Computed values

When a (001)-oriented SrCo4Ge6 surface (I-42m, No. 121) (12.8 Å thin film) is calculated with DFT-PBEsol, the surface energy is 1.28 J/m2.

When TiTaGe (I4/mmm, No. 139) is calculated with PET-OMat-S (machine-learned potential), the lowest optical phonon at the zone centre (negative if imaginary) is 99.87 cm⁻¹.

When a neutral Cr-site vacancy in CrPt5P (P4/mmm, No. 123) (calculated in a cell of 28 atoms) is calculated with DFT-r2SCAN, the density of states within about 0.4 eV of the Fermi level is 0.658 states/eV per atom, the spin polarisation near the Fermi level is 48.23 %, the net spin moment of the cell is 9.091 μB and the largest spin moment on one atom is 3.281 μB.

When substitutional Hf on the Ta site (next to 2 Nb, 2 Ta and 4 W) in Ta2NbW5 (P2/m, No. 10) (12.5% Hf doping) is calculated with DFT-r2SCAN, the lattice constant a is 2.791 Å, the lattice constant b is 9.077 Å, the lattice constant c is 5.323 Å, the mean distance from the doped site to its 8 nearest neighbours is 2.826 Å and the change in volume per atom is 0.501 %.

We ran DFT-PBEsol on a (100)-oriented mercury sulfide surface (Pmn2_1, No. 31) (15.3 Å thin film) and found that its ionization energy is 5.45 eV. In the lab, HgS (phase not stated) shows an ionisation energy of 5.9 eV (photoelectric threshold).

We ran DFT-PBEsol on SrMgO2 (P3_121, No. 152) and found that its formation energy is -2.66 eV/atom.

When Te substituting for Br in NaBrF2 (P63/mmc) (1 in 8) is calculated with DFT-r2SCAN (remark: doubtful: the cell's symmetry or starting geometry may have kept it from a lower structure), the net spin moment of the cell is 1.001 μB.

When Ti8In (I4/mmm, No. 139) is calculated with DFT-PBEsol, the volume is 17.1 Å³/atom.

We ran DFT-PBEsol on Na3HoCl6 (P2_1/c, No. 14) and found that its lattice constant a is 6.765 Å, its lattice constant b is 7.238 Å, its lattice constant c is 12.01 Å, its density is 3.012 g/cm³, its mean distance to the nearest neighbour is 2.655 Å and its β of the conventional cell is 123.1 °. As measured, it has a = 6.868 Å (293 K, diffraction, on the paper's own axes).

We ran vdW-DF-cx on ScTaC2 (Pmmn) and found that its density of states within about 0.4 eV of the Fermi level is 0.159 states/eV per atom.

When MgCdZnTe3 (Imm2, No. 44) is calculated with DFT (LDA), the mean electron effective mass is 0.09 m_e.

When Zr6GeSb2 (P31m, No. 157) is calculated with vdW-DF-C09, the density of states within about 0.4 eV of the Fermi level is 0.631 states/eV per atom.

We ran DFT-PBEsol on the (11-20) surface of LaLuO3 (P3m1) (7.5 Å film) and found that its surface energy is 1.12 J/m2.

We ran MS-PBEl on a neutral La-site vacancy in BaLaMn2S5 (P4/mmm, No. 123) (pure-element reservoirs, 36-atom supercell) (remark: not the ground state; doubtful: it includes the strain energy of another functional's geometry) and found that its formation energy is 7.57 eV.

When substitutional Fe on the Pt site in MgPt2In (P4/mmm, No. 123) (1 out of 16) is calculated with DFT-PBEsol, the density of states within about 0.4 eV of the Fermi level is 0.337 states/eV per atom, the spin polarisation near the Fermi level is -13.46 %, the net spin moment of the cell is 1.723 μB and the largest spin moment on one atom is 2.200 μB.

We ran r2SCAN+D4 on substitutional Cu on the Zn site (site 4 of 4) in Hg3Zn4Te7 (Cm, No. 8) (1 out of 12) and found that its theoretical widest gap near the Fermi level is 0.405 eV and its theoretical gap between filled and empty levels is 0.000 eV.